First-principles data

PET-OMat-S (machine-learned potential) run on ScAlSn [I4/mmm] finished: lowest optical phonon at the zone centre (negative if imaginary) = 73.90 cm⁻¹
GGA-PBEsol run on Al4SbAs3 [P-43m] finished: volume = 24.3 Å³ per atom
HSE run on Li2SrSiTe4 [I-42m] finished: calculated smallest direct gap = 1.310 eV
GGA-PBEsol run on Ba3PCl3 [Pm-3m] finished: electron effective mass = 0.39 electron masses
rVV10 run on tetradymite-type Hf2PTe2 finished: elastic constant C33 = 54.64 GPa, elastic constant C44 = 17.27 GPa, Poisson's ratio (Hill average) = 0.249
HSE run on SnHgAu2SeTe3 [Cm] finished: volume = 31.8 Å³ per atom
MACE-MPA-0 (machine-learned potential) run on Ni4GeSi [P4/mmm] (remark: doubtful: it relaxed to a cell whose proportions differ from the given one's by over 8%; without LO-TO splitting) finished: highest zone-center phonon = 359 cm⁻¹
SevenNet-l3i5 (machine-learned potential) run on CaBaGe4O10 [P1] finished: formation energy = -2.01 eV per atom
vdW-DF-cx run on InAuSe2 [R3m] finished: formation energy = -0.13 eV per atom
HISS run on W3Al [P4/mmm] finished: lowest optical phonon at the zone centre (negative if imaginary) = 96.34 cm⁻¹
GGA-PBEsol run on InAl2PAs2 [Imm2] finished: lattice constant a = 4.064 Å, lattice constant b = 12.13 Å, lattice constant c = 5.737 Å, density = 4.104 g/cm³, mean distance to the nearest neighbour = 2.423 Å, shortest distance from In to its first shell of neighbours = 2.540 Å
r2SCAN+D4 run on Ga4CN2O [I-42m], on the lattice of Al4CN2O finished: static dielectric constant = 9.8
HSE run on Al3Au4 [I4/mmm] finished: formation energy = -0.38 eV per atom
SevenNet-l3i5 (machine-learned potential) run on AgMoZr2 [P4/mmm] (remark: doubtful: it relaxed to a cell whose proportions differ from the given one's by over 8%) finished: bulk modulus = 114 GPa
r²SCAN run on Ba2SbNbO6 [C2/m] (remark: doubtful) finished: hole mass (harmonic mean over directions) = 0.309 m_e
r²SCAN run on LuH2Se2Cl [P21/m] (remark: doubtful) finished: hole mass (harmonic mean over directions) = 0.620 m_e
PBEsol+D3(BJ) run on CaSrBa2Te4 [Cmmm] finished: volume = 36.6 Å³ per atom
r²SCAN run on CsAlC2S3O3 [P1] finished: highest zone-centre vibration of the computed cell = 1436 cm⁻¹
N12 run on Al2NP [R3m], -4.5% biaxial strain in the (0001) plane, other dimensions held finished: calculated band gap = 0.00 eV
r²SCAN run on PdAuAg [I4mm] finished: density of states within about 0.2 eV of the Fermi level = 0.366 states/eV per atom, mean Fermi velocity = 8.471 10⁵ m/s, Drude plasma energy (mean over directions) = 7.093 eV, Drude plasma energy (in the basal plane) = 7.304 eV, Drude plasma energy (along c) = 6.654 eV, resistivity times mean free path, ρλ (mean over directions) = 9.720 10⁻¹⁶ Ω m²
GGA-PBEsol run on LiSbSe2 [R-3m] finished: hole mass (harmonic mean over directions) = 0.660 m_e, shear modulus (Hill average) = 26.49 GPa, Young's modulus (Hill average) = 66.05 GPa, elastic constant C11 = 90.43 GPa, elastic constant C12 = 27.02 GPa
GGA-PBEsol run on antiperovskite InSc3N [Pm-3m] finished: volume = 17.3 Å³ per atom; vs lab value: volume 17.60 Å³/atom (diffraction)
optPBE-vdW run on PbHgSe [P3m1], at the lattice parameters of HgSnSe finished: calculated smallest direct gap = 1.187 eV
HISS run on Al3Nb5 [Cmmm] finished: calculated band gap = 0.00 eV
GGA-PBEsol run on LiNb3O8 (lithium triniobate) [Cm], under 4 GPa finished: lowest optical phonon at the zone centre (negative if imaginary) = 71.37 cm⁻¹, mean electronic relative permittivity = 4.959, long-wavelength refractive index (mean over directions) = 2.227
GGA-PBEsol run on Al2CuAgS4 [I-42m] (remark: without LO-TO splitting) finished: highest zone-center phonon = 445 cm⁻¹
HSE run on ZnAgCu2 [P4/mmm] finished: bulk modulus = 107 GPa
HSE run on LaPdZn2Al [Imm2] finished: density of states within about 0.2 eV of the Fermi level = 0.593 states/eV per atom
HSE run on Li6NO5I [F-43m] finished: calculated smallest direct gap = 5.915 eV
r²SCAN run on ZnMg4S2TeSe2 [Cm] finished: hole mass (harmonic mean over directions) = 0.592 m_e, highest zone-centre vibration of the computed cell = 366.4 cm⁻¹, energy of mixing from Mg4ZnS2Se3 and Mg4ZnS2Te3 in the Imm2 structure = 14.27 meV/atom
GGA-PBEsol run on PtRhRuW [Pmmm] finished: lowest optical phonon at the zone centre (negative if imaginary) = 66.13 cm⁻¹, electron-phonon coupling constant λ = 0.540, electrons' mean free path at 300 K = 4.713 nm
r2SCAN+D3(BJ) run on Li2SiS3 [Cmc21], under 4 GPa (remark: without LO-TO splitting) finished: highest zone-center phonon = 623 cm⁻¹